At the GGA-PBEsol level, YCo4Ga (space group No. 216) (-2% uniaxial strain along [001]) shows a net magnetic moment μ of 0.67 μB per atom. In experiments on unstrained YCo4Ga (alloy, P6/mmm), the saturation moment per atom is 0.7167 μB (4 K, magnetisation to 9 T).
At the PBEsol+SOC level, LiVI3 (space group P63/mmc) (remark: not the ground state) shows a net magnetic moment μ of 0.60 μB per atom.
At the LDA+U level, VSnO2 (space group No. 166) shows a net magnetic moment μ of 0.50 μB per atom.
At the GGA-PBEsol level, MnFeZn2 (space group Fm-3m) shows a net magnetic moment μ of 1.13 μB per atom.
According to r2SCAN+rVV10, CoPdAg2In (space group No. 156) (+1.6% biaxial strain in the (0001) plane) has a net magnetic moment μ of 0.42 μB per atom.
According to SCAN0, Sn2NiF6 (space group No. 147) has a net magnetic moment μ of 0.22 μB per atom.
According to GGA-PBEsol, Mn4S3Te (space group Cm) (on the lattice of Cd4S3Te) has a net magnetic moment μ of 2.50 μB per atom.
According to r2SCAN+D3(BJ), TaVPt6 (space group No. 65) (+2.4% biaxial strain in the (001) plane) has a net magnetic moment μ of 0.16 μB per atom.
According to GGA-PBEsol, VCuNi (space group No. 187) (on the lattice of VPtNi) (remark: doubtful) has a net magnetic moment μ of 0.00 μB per atom.
According to GGA-PBEsol, CuNb2O6 (space group P-1) (remark: not the ground state) has a net magnetic moment μ of 0.11 μB per atom.
According to r²SCAN, HfOsCoGa (space group F-43m) (on the lattice of HfFeCoGa) has a net magnetic moment μ of 0.00 μB per atom.
According to optB88-vdW+SOC, CoPd5 (space group No. 189) (+2.25% biaxial strain in the (10-10) plane) has a net magnetic moment μ of 0.63 μB per atom.
According to r2SCAN+rVV10, MnCoNi3 (space group No. 8) has a net magnetic moment μ of 1.52 μB per atom.
At the GGA-PBEsol level, LaMn2Al2C (space group P4/mmm) shows a net magnetic moment μ of 0.26 μB per atom.
At the r²SCAN level, Co2Ni4In2BC (space group No. 139) shows a net magnetic moment μ of 0.24 μB per atom.
At the HSE level, AgErTe2 (space group No. 166) shows a net magnetic moment μ of 0.75 μB per atom.
At the GGA-PBEsol level, VPbO2 (space group No. 166) (+2% uniaxial strain along [1-100]) shows a net magnetic moment μ of 0.44 μB per atom.
According to r²SCAN, La3FeNiAu2 (space group No. 8) (remark: not the ground state) has a net magnetic moment μ of 0.30 μB per atom.
At the mBEEF level, SmGaSe2 (space group No. 6) shows a net magnetic moment μ of 1.35 μB per atom.
According to GGA-PBEsol, VFeF6 (space group No. 148) (+2% biaxial strain in the (0001) plane) has a net magnetic moment μ of 0.38 μB per atom.
According to r2SCAN+rVV10, CoZrF6 (cobalt zirconium hexafluoride) (space group No. 148) (at 3 GPa) has a net magnetic moment μ of 0.38 μB per atom.
According to HSEsol, AgErS2 (space group R-3m) has a net magnetic moment μ of 0.75 μB per atom.
According to SOGGA, LiLa2RuO6 (space group No. 14) (remark: not the ground state) has a net magnetic moment μ of 0.30 μB per atom.
According to r2SCAN+rVV10, MnSiO3 (manganese(II) metasilicate) (space group No. 148) has a net magnetic moment μ of 0.00 μB per atom.